We ran PBEsol on MgCdZnS3 [P63mc] and found that its n∞ (orientational average) is 2.329.

We ran PBEsol on Mg2CdZnTe4 [P-4m2] and found that its n∞ (orientational average) is 2.661.

When SrCa₂As₂ [No. 164] is calculated with PBEsol, the n∞ (orientational average) is 2.738.

When K2NaLiS2 [P-4m2] is calculated with PBEsol, the n∞ (orientational average) is 1.910 and the optical birefringence (extraordinary minus ordinary) is -0.009.

We ran r2SCAN on AuInSSe [I212121] (remark: doubtful) and found that its n∞ (orientational average) is 2.838.

We ran PBEsol on MgCd2WN4 [I-42m] and found that its n∞ (orientational average) is 2.543 and its optical birefringence (extraordinary minus ordinary) is 0.161.

When In₂Al₅P₇ [No. 160] is calculated with PBEsol, the n∞ (orientational average) is 2.989.

When SiO₂ [No. 20] (uniaxial [001] strain of +4.5%) is calculated with r2SCAN, the n∞ (orientational average) is 1.445. Measurements on unstrained SiO2 (quartz, P3121) find a refractive index of 1.54 (rounded).

When MgHfF₆ [No. 12] is calculated with r2SCAN, the n∞ (orientational average) is 1.390.

When CsKS [No. 129] is calculated with PBEsol, the n∞ (orientational average) is 1.937 and the optical birefringence (extraordinary minus ordinary) is 0.064.

When Bi₂PbSnO₆ [No. 148] is calculated with PBEsol, the n∞ (orientational average) is 2.449.

We ran PBEsol on LaInS2 [R-3m] and found that its n∞ (orientational average) is 2.862.

When Li₂LaAlO₄ [No. 121] is calculated with PBEsol, the n∞ (orientational average) is 1.960 and the optical birefringence (extraordinary minus ordinary) is 0.042.

We ran PBEsol on Mg₄SSe₂Te [No. 115] and found that its n∞ (orientational average) is 2.218 and its optical birefringence (extraordinary minus ordinary) is 0.002.

We ran PBEsol on NaAlSiO₄ [No. 82] and found that its n∞ (orientational average) is 1.554 and its optical birefringence (extraordinary minus ordinary) is 0.010. As measured, NaAlSiO4 (carnegieite) has a refractive index of 1.52 (at 589 nm, single listed value). As measured, NaAlSiO4 (nepheline, P63) has a size of the birefringence of 0.005 (single crystal, at 589 nm).

When Al3P2As [P3m1] is calculated with PBEsol, the n∞ (orientational average) is 2.955 and the optical birefringence (extraordinary minus ordinary) is -0.003.

We ran r2SCAN on Lu₂BiAsO₈ [No. 5] (biaxial ε∥ = +2.4%, (001) plane) and found that its n∞ (orientational average) is 2.143.

We ran PBEsol on GaAl5N5As [R3] and found that its n∞ (orientational average) is 2.473.

When ScIn2AlN4 [R-3m] is calculated with PBEsol, the n∞ (orientational average) is 2.897.

We ran PBEsol on Al₇P₃As₄ [No. 160] and found that its n∞ (orientational average) is 2.994.

When Sr₂BN₂I [No. 166] is calculated with PBEsol, the n∞ (orientational average) is 2.009 and the optical birefringence (extraordinary minus ordinary) is 0.091.

When Ca2SSe [R-3m] (+1.5% biaxial strain in the (0001) plane) is calculated with PBEsol, the n∞ (orientational average) is 2.345 and the optical birefringence (extraordinary minus ordinary) is -0.012.

When SrCa₂Te₃ [No. 164] is calculated with PBEsol, the n∞ (orientational average) is 2.582 and the optical birefringence (extraordinary minus ordinary) is 0.004.

When ordered SrS₀.₂₅Se₀.₇₅ [No. 123] is calculated with PBEsol, the n∞ (orientational average) is 2.293 and the optical birefringence (extraordinary minus ordinary) is -0.002.

We ran PBEsol on zincblende MgTe (biaxial ε∥ = -0.8%, (001) plane) and found that its n∞ (orientational average) is 2.364 and its optical birefringence (extraordinary minus ordinary) is 0.006.

We ran PBEsol on LiLaNBr [No. 160] and found that its n∞ (orientational average) is 2.366 and its optical birefringence (extraordinary minus ordinary) is -0.424.

When KAuSe2O8 [P-1] is calculated with r²SCAN+D3(BJ)-ATM, the n∞ (orientational average) is 1.714.

We ran PBEsol on MgMoO₄ [No. 63] and found that its n∞ (orientational average) is 1.843. When MgMoO4 (C2/m) is measured, the refractive index is 1.82 (powder, at 589 nm, least principal value, grain immersion in white light).

We ran PBEsol on PbSi₄C₅ [No. 82] and found that its n∞ (orientational average) is 2.938 and its optical birefringence (extraordinary minus ordinary) is 0.020.

When NaPbSeI [No. 160] is calculated with PBEsol, the n∞ (orientational average) is 2.614.

We ran PBEsol on MgCu₂SiS₄ [No. 121] and found that its n∞ (orientational average) is 2.635.

When AlAsO4 [Cmmm] is calculated with PBEsol, the n∞ (orientational average) is 2.026. In the lab, AlAsO4 (trigonal, P3121) shows a refractive index of 1.596 (at 589.6 nm).